First-principles data

According to PET-MAD-S 1.6 (machine-learned potential), B2 RuHf [Pm-3m] has a shear modulus (Hill average) of 85.97 GPa, a Young's modulus (Hill average) of 217.0 GPa, an elastic constant C11 of 322.3 GPa, an elastic constant C12 of 67.01 GPa, an elastic constant C44 of 65.66 GPa and a Poisson's ratio (Hill average) of 0.262. At the PBE level, cubic PbHfO3 (at 5 GPa) shows a shear modulus (Hill average) of 96.33 GPa, a Young's modulus (Hill average) of 246.6 GPa, an elastic constant C11 of 353.0 GPa, an elastic constant C12 of 103.3 GPa and an elastic constant C44 of 80.91 GPa. At the rVV10 level, Ga2AlB2N5 [Imm2] shows a shear modulus (Hill average) of 142.6 GPa and a Young's modulus (Hill average) of 352.7 GPa. At the SevenNet-0+D3(BJ) (machine-learned potential) level, Cu2GaAlO4 (copper gallium aluminum oxide) [C2/m] shows a shear modulus (Hill average) of 57.92 GPa, a Young's modulus (Hill average) of 156.0 GPa, a Poisson's ratio (Hill average) of 0.347, a longitudinal speed of sound in a polycrystal of 6.600 km/s, a transverse speed of sound in a polycrystal of 3.196 km/s and an elastic Debye temperature of 487.8 K. At the PBE level, Cu2InGaO4 (copper indium gallium oxide) [P-3m1] shows a shear modulus (Hill average) of 41.71 GPa, a Young's modulus (Hill average) of 113.1 GPa, an elastic constant C11 of 170.6 GPa, an elastic constant C12 of 78.73 GPa and an elastic constant C13 of 95.54 GPa. According to PET-MAD-S 1.6 (machine-learned potential), Sc4GaN5 (scandium gallium nitride) [C2/m] has a shear modulus (Hill average) of 142.5 GPa, a Young's modulus (Hill average) of 346.5 GPa, a Poisson's ratio (Hill average) of 0.216, a longitudinal speed of sound in a polycrystal of 9.008 km/s, a transverse speed of sound in a polycrystal of 5.421 km/s and an elastic Debye temperature of 803.9 K. According to PBEsol, intermetallic LaPb3 [Pm-3m] (on the lattice of LaSn3) has a shear modulus (Hill average) of 35.83 GPa, a Young's modulus (Hill average) of 94.16 GPa, an elastic constant C11 of 114.6 GPa, an elastic constant C12 of 69.26 GPa, an elastic constant C44 of 48.70 GPa and a Poisson's ratio (Hill average) of 0.314. According to PBEsol, Ce3ZrO8 (cerium zirconium oxide) [C2/m] has a shear modulus (Hill average) of 84.35 GPa, a Young's modulus (Hill average) of 222.5 GPa, a Poisson's ratio (Hill average) of 0.319, a longitudinal speed of sound in a polycrystal of 6.703 km/s and a transverse speed of sound in a polycrystal of 3.455 km/s. At the PET-MAD-S 1.6 (machine-learned potential) level, HgZnSeTe [R3m] shows a shear modulus (Hill average) of 17.27 GPa, a Young's modulus (Hill average) of 46.00 GPa, an elastic constant C11 of 66.89 GPa, an elastic constant C12 of 30.07 GPa, an elastic constant C13 of 32.86 GPa and an elastic constant C33 of 88.70 GPa. Measurements on TiO2 (phase not stated) find a Young's modulus of 283 GPa (298 K, isotropic average from single-crystal elastic constants) and a transverse speed of sound of 5.15 km/s (isotropic average). Measurements on TiO2 (rutile, P42/mnm) find a shear modulus of 108.1 GPa (isotropic polycrystalline average), a Poisson's ratio of 0.277 (single crystal, 298 K, Hill average from single-crystal constants, ultrasonic pulse) and a longitudinal speed of sound of 9.21 km/s. At the r²SCAN level, TiO2(B) [C2/m] shows a shear modulus (Hill average) of 67.58 GPa, a Young's modulus (Hill average) of 182.2 GPa, a Poisson's ratio (Hill average) of 0.348, a longitudinal speed of sound in a polycrystal of 8.833 km/s and a transverse speed of sound in a polycrystal of 4.264 km/s. At the PBE level, BaSrZr2O6 [P4/mmm] shows a shear modulus (Hill average) of 91.21 GPa, a Young's modulus (Hill average) of 227.9 GPa, an elastic constant C11 of 301.4 GPa, an elastic constant C12 of 78.06 GPa and an elastic constant C13 of 76.12 GPa. At the r²SCAN level, SnSi13 (tin silicide) [R3] (on the lattice of GeSi13) shows a shear modulus (Hill average) of 65.21 GPa, a Young's modulus (Hill average) of 162.0 GPa, an elastic constant C11 of 199.5 GPa, an elastic constant C12 of 61.81 GPa and an elastic constant C13 of 52.47 GPa. According to LDA, inverse perovskite Ba3PbO has a shear modulus (Hill average) of 27.50 GPa, a Young's modulus (Hill average) of 68.13 GPa, an elastic constant C11 of 79.89 GPa, an elastic constant C12 of 25.23 GPa, an elastic constant C44 of 27.62 GPa and a Poisson's ratio (Hill average) of 0.239. According to PET-OMAD-S (machine-learned potential), Al2PAs [Ima2] has a shear modulus (Hill average) of 38.52 GPa, a Young's modulus (Hill average) of 98.85 GPa, a highest zone-centre vibration of the computed cell of 409.8 cm⁻¹ and an energy relative to the P-4m2 order of 0.710 meV/atom. At the PET-OMAD-S (machine-learned potential) level, MgGeN2 [R3m] shows a shear modulus (Hill average) of 66.11 GPa, a Young's modulus (Hill average) of 170.8 GPa, an elastic constant C11 of 249.5 GPa, an elastic constant C12 of 97.88 GPa, an elastic constant C13 of 61.03 GPa and an elastic constant C33 of 293.2 GPa. At the GFN1-xTB (tight binding) level, In2GaP2As [I-4m2] shows a shear modulus (Hill average) of 23.81 GPa, a Young's modulus (Hill average) of 63.76 GPa, an elastic constant C11 of 106.7 GPa, an elastic constant C12 of 36.22 GPa, an elastic constant C13 of 54.72 GPa and an elastic constant C33 of 90.43 GPa. At the LDA level, SnSi2Ge3 [P3m1] (remark: doubtful) shows a shear modulus (Hill average) of 47.07 GPa, a Young's modulus (Hill average) of 116.0 GPa, an elastic constant C11 of 139.2 GPa, an elastic constant C12 of 40.57 GPa, an elastic constant C13 of 33.57 GPa and an elastic constant C33 of 156.6 GPa. Experimentally, unstrained GaP (F-43m) has a shear modulus of 56.5 GPa. Experimentally, unstrained GaP (zincblende, F-43m) has a Young's modulus of 142.9 GPa (isotropic polycrystal average). According to PET-OMat-S (machine-learned potential), GaP [P63mc] (on the lattice of InP) has a shear modulus (Hill average) of 33.87 GPa, a Young's modulus (Hill average) of 62.44 GPa, an elastic constant C11 of 64.51 GPa, an elastic constant C12 of -2.74 GPa, an elastic constant C13 of -7.77 GPa and an elastic constant C33 of 69.56 GPa. Experiment gives C (Fd-3m) a shear modulus of 535 GPa (diamond), a Young's modulus of 1200 GPa (diamond, approximate value), a C11 of 1100 GPa (diamond, single crystal, accuracy about 10 per cent, diffuse X-ray scattering), a C12 of 125.2 GPa (diamond), a C44 of 578 GPa (diamond, single crystal, 298 K, adiabatic) and a Poisson's ratio of 0.07 (diamond, indenter). According to PET-MAD-S 1.6 (machine-learned potential), diamond (C) has a shear modulus (Hill average) of 487.7 GPa, a Young's modulus (Hill average) of 1050 GPa, an elastic constant C11 of 1001 GPa, an elastic constant C12 of 119.1 GPa, an elastic constant C44 of 521.5 GPa and a Poisson's ratio (Hill average) of 0.076. According to r²SCAN, NbAs (niobium arsenide) [I4_1md] has a shear modulus (Hill average) of 94.83 GPa, a Young's modulus (Hill average) of 240.2 GPa, an elastic constant C11 of 288.6 GPa, an elastic constant C12 of 142.0 GPa, an elastic constant C13 of 114.7 GPa and an elastic constant C33 of 235.2 GPa. According to SevenNet-l3i5+D3(BJ) (machine-learned potential), SnSiO3 [Cm] has a shear modulus (Hill average) of 37.04 GPa, a Young's modulus (Hill average) of 93.16 GPa, a Poisson's ratio (Hill average) of 0.258, a longitudinal speed of sound in a polycrystal of 4.716 km/s, a transverse speed of sound in a polycrystal of 2.694 km/s and an elastic Debye temperature of 382.2 K. According to GFN1-xTB (tight binding), In3AlN4 (indium aluminum nitride) [P3m1] has a shear modulus (Hill average) of 30.09 GPa, a Young's modulus (Hill average) of 80.26 GPa, an elastic constant C11 of 123.6 GPa, an elastic constant C12 of 59.34 GPa, an elastic constant C13 of 55.32 GPa and an elastic constant C33 of 137.1 GPa. According to WC, ScInN2 [P4/mmm] has a shear modulus (Hill average) of 120.1 GPa, a Young's modulus (Hill average) of 297.2 GPa, an elastic constant C11 of 376.3 GPa, an elastic constant C12 of 78.99 GPa and an elastic constant C13 of 122.6 GPa. Measurements on GaN (F-43m) find a C11 of 285 GPa (4.7 K, picosecond acoustics). Measurements on GaN (F-43m) find a Young's modulus of 293 GPa (film, Berkovich nanoindentation), a C12 of 149 GPa (film, 515 nm, 295 K, surface Brillouin scattering) and a C44 of 157.7 GPa (film, 515 nm, 295 K, surface Brillouin scattering). Measurements on GaN (P63mc) find a shear modulus of 123 GPa (isotropic average of measured elastic constants). At the LAK level, zinc-blende GaN [F-43m] shows a shear modulus (Hill average) of 89.02 GPa, a Young's modulus (Hill average) of 227.6 GPa, an elastic constant C11 of 230.0 GPa, an elastic constant C12 of 141.9 GPa and an elastic constant C44 of 142.0 GPa. At the SevenNet-l3i5 (machine-learned potential) level, TlAlSSe [R3m] shows a shear modulus (Hill average) of 20.78 GPa, a Young's modulus (Hill average) of 54.20 GPa, an elastic constant C11 of 86.77 GPa, an elastic constant C12 of 35.60 GPa, an elastic constant C13 of 28.42 GPa and an elastic constant C33 of 63.75 GPa. At the PET-OMAD-S (machine-learned potential) level, Y2GaSn2Sb (yttrium gallium tin antimonide) [Amm2] shows a shear modulus (Hill average) of 23.54 GPa, a Young's modulus (Hill average) of 62.95 GPa, a Poisson's ratio (Hill average) of 0.337, a longitudinal speed of sound in a polycrystal of 3.748 km/s, a transverse speed of sound in a polycrystal of 1.859 km/s and an elastic Debye temperature of 213.4 K. At the PET-OMat-S (machine-learned potential) level, InAlB2N4 [P3m1] shows a shear modulus (Hill average) of 49.36 GPa, a Young's modulus (Hill average) of 137.2 GPa, an elastic constant C11 of 242.0 GPa, an elastic constant C12 of 218.8 GPa, an elastic constant C13 of 97.53 GPa and an elastic constant C33 of 599.1 GPa. According to LDA, Hg4SSe3 [Cm] (remark: doubtful) has a shear modulus (Hill average) of 14.59 GPa, a Young's modulus (Hill average) of 40.39 GPa, a Poisson's ratio (Hill average) of 0.384, a longitudinal speed of sound in a polycrystal of 3.086 km/s, a transverse speed of sound in a polycrystal of 1.338 km/s and an elastic Debye temperature of 149.4 K. At the PET-OMat-S (machine-learned potential) level, FeIr3 [Pm-3m] (remark: not the ground state) shows a shear modulus (Hill average) of 160.1 GPa, a Young's modulus (Hill average) of 353.8 GPa, an elastic constant C11 of 300.1 GPa, an elastic constant C12 of 73.94 GPa, an elastic constant C44 of 202.1 GPa and a Poisson's ratio (Hill average) of 0.105. At the PBE level, ScAlN2 [P4/mmm] (on the lattice of ScGaN2) shows a shear modulus (Hill average) of 136.0 GPa, a Young's modulus (Hill average) of 319.8 GPa, an elastic constant C11 of 389.4 GPa, an elastic constant C12 of 2.84 GPa and an elastic constant C13 of 108.6 GPa. At the PBEsol level, ZnCdO2 (zinc cadmium oxide) [P4/mmm] shows a shear modulus (Hill average) of 54.74 GPa, a Young's modulus (Hill average) of 147.5 GPa, an elastic constant C11 of 234.1 GPa, an elastic constant C12 of 119.3 GPa, an elastic constant C13 of 126.9 GPa and an elastic constant C33 of 234.3 GPa. At the PBEsol level, Mg2STe [P3m1] shows a shear modulus (Hill average) of 13.76 GPa, a Young's modulus (Hill average) of 37.37 GPa, an elastic constant C11 of 64.95 GPa, an elastic constant C12 of 36.16 GPa and an elastic constant C13 of 31.77 GPa.